DFT results

orthorhombic PtGe, +1.6% biaxial strain in the (001) plane, other dimensions held; r²SCAN; average distance from each atom to its closest neighbor: 2.493 Å; shortest Ge–X distance (X in the first shell): 2.493 Å; distance from Ge to its farthest first-shell neighbor: 2.736 Å
Ir$_{3}$Ga in P6$_{3}$/mmc, No. 194; PET-OMat-S (machine-learned potential); volume per atom: 14.6 A^3/atom
ScSbSe$_{3}$ in Pnma, No. 62; DFT-LDA; enthalpy of formation: -0.96 eV atom⁻¹
CuPt-type CuGaS$_{2}$; GGA-PBE; ρ$_{calc}$: 4.588 g/cm^3; average distance from each atom to its closest neighbor: 2.337 Å; lattice constant a: 3.744 Å; lattice constant c: 17.66 Å; shortest interatomic distance involving Cu: 2.301 Å; vs experimental value: CuGaS2 (gallite, I-42d): density 4.36 g/cm³
ordered Hf$_{0.5}$Ti$_{0.5}$O$_{2}$ in P2$_{1}$/m, No. 11; GGA-PBE; shortest O–X distance (X in the first shell): 1.955 Å; distance from O to its farthest first-shell neighbor: 2.326 Å
cubic strontium ferromolybdate in #225, at 4.5 GPa; GGA-PBE; N(E) within ~0.2 eV of E$_{F}$: 0.171 states/eV per atom; near-E$_{F}$ spin polarization: -99.23 %; largest local spin magnetic moment μ$_{spin}$: 3.724 μ_B
Mn$_{3}$C in Pnma, No. 62; DFT-LDA; average distance from each atom to its closest neighbor: 1.936 Å; lattice constant a: 4.843 Å; mean bond length between the Mn site and its 2 nearest neighbours: 1.949 Å; vs experimental value: a = 5.08, b = 6.772, c = 4.53 Å (experimental cell quoted in Table S5, on the paper's own axes)
α-CsPbBr$_{3}$; r2SCAN+D3(BJ); stiffness matrix element C44: 4.86 GPa; Poisson's ratio (Voigt–Reuss–Hill average): 0.310; longitudinal wave velocity of the polycrystalline aggregate: 2.732 km/s; S-wave velocity of the polycrystalline material: 1.433 km/s; Debye temperature from elastic constants: 138.4 K; vs experimental value: C44 2.45 GPa (at 420 K, by inelastic neutron scattering, on a single crystal)
trigonal Se, -2% uniaxial strain along [0001]; optB88-vdW; volume per atom: 26.3 A^3/atom; vs experimental value: unstrained Se (P3221): volume 27.10 Å³/atom (diffraction)
ordered Sc$_{0.8}$Al$_{0.2}$N in R$\bar{3}$m, No. 166, +2.4% uniaxial strain along [0001]; r²SCAN; computed band gap E$_{g}$: 0.58 eV
ordered Sc$_{0.25}$Al$_{0.75}$N in Pmm2, No. 25; GW (G0W0 from PBEsol); computed minimum direct band gap: 4.274 eV
PbCdS$_{2}$ in R$\bar{3}$m, No. 166; WC; volume per atom: 22.5 A^3/atom
Cs$_{2}$AgGaCl$_{6}$ in P$\bar{3}$m1, No. 164, +2.4% uniaxial strain along [0001]; GGA-PBE; volume per atom: 32.7 A^3/atom
FeB-type HfSi, +0.5% biaxial strain in the (001) plane; GGA-PBE; N(E) within ~0.2 eV of E$_{F}$: 0.221 states/eV per atom
LaYAl$_{2}$O$_{6}$ in I$\bar{4}$2m, No. 121, +1.6% uniaxial strain along [100], other dimensions held; GGA-PBEsol; effective mass of electrons: 0.65 mₑ
MoO$_{3}$, nanosheet, +1% biaxial strain in its plane; HSE06@PBE; computed minimum direct band gap: 4.321 eV
YFe3 in R-3m, -1.6% biaxial strain in the (0001) plane; GGA-PBE; volume per atom: 14.8 A^3/atom
KLaPt$_{2}$Sb$_{2}$ in Pmm2, No. 25, -1.5% biaxial strain in the (001) plane; LAK; N(E) within ~0.2 eV of E$_{F}$: 0.512 states/eV per atom
SrScCuS$_{3}$ in Cmcm, No. 63; AM05; direction-averaged hole mass m$_{h}$ (harmonic mean): 0.541 mₑ
LuPrSn$_{6}$ in P4/mmm, No. 123; SevenNet-0 (machine-learned potential) (remark: without LO-TO splitting); highest Γ-point phonon frequency: 80 1/cm
ScPb2TaO6 in Pmm2; LAK; enthalpy of formation: -2.70 eV atom⁻¹
CsGeI$_{2}$Br in Pmmm, No. 47, -1% biaxial strain in the (001) plane; PET-OMAD-S (machine-learned potential); volume per atom: 36.8 A^3/atom
RbTlCrF6 in Imma; r²SCAN; largest local spin magnetic moment μ$_{spin}$: 2.820 μ_B
NaCl-type HgTe; PET-OMAD-S (machine-learned potential); enthalpy of formation: -0.07 eV atom⁻¹; vs experimental value: HgTe (F-43m): formation enthalpy -33.9 kJ/mol, or -0.176 eV/atom (298 K)
RuNiAl$_{2}$ in P4/mmm, No. 123, +2% biaxial strain in the (110) plane; GGA-PBEsol; N(E) within ~0.2 eV of E$_{F}$: 0.359 states/eV per atom; mean carrier speed at the Fermi energy: 5.196 10⁵ m/s; ΔE vs. the undeformed cell: 11.50 meV per atom; average in-plane stress (tensile positive): 7.340 GPa
SrGa$_{2}$Se$_{4}$ in Cccm, No. 66, +2.4% biaxial strain in the (010) plane; DFT-LDA; direction-averaged hole mass m$_{h}$ (harmonic mean): 0.664 mₑ
wurtzite ZnS in P6$_{3}$mc, No. 186, -2.4% biaxial strain in the (0001) plane; HSE06@PBE; computed band gap E$_{g}$: 3.46 eV; vs experimental value: unstrained ZnS (2H, P63mc): band gap 3.91 eV (2 K, gap at Gamma)
vacancy-ordered double perovskite Cs$_{2}$TiCl$_{6}$, at 4 GPa; TPSS; effective mass of electrons: 2.16 mₑ
trigonal HfMoSe3Te in P3m1, #156, shear strain of +2.25% between the [11-20] and [0001] directions; rev-vdW-DF2; N(E) within ~0.2 eV of E$_{F}$: 0.376 states/eV per atom; ΔE vs. the undeformed cell: 0.336 meV per atom; shear stress τ: 0.222 GPa
Sc2LuAlO6 in R3; GGA-PBE; effective mass of electrons: 2.03 mₑ
TiTaAlC in P-3m1; GGA-PBEsol; N(E) within ~0.2 eV of E$_{F}$: 0.271 states/eV per atom
vacancy-ordered double perovskite Cs$_{2}$TeCl$_{6}$; r²SCAN; volume per atom: 32.8 A^3/atom; vs experimental value: volume 31.69 Å³/atom (diffraction)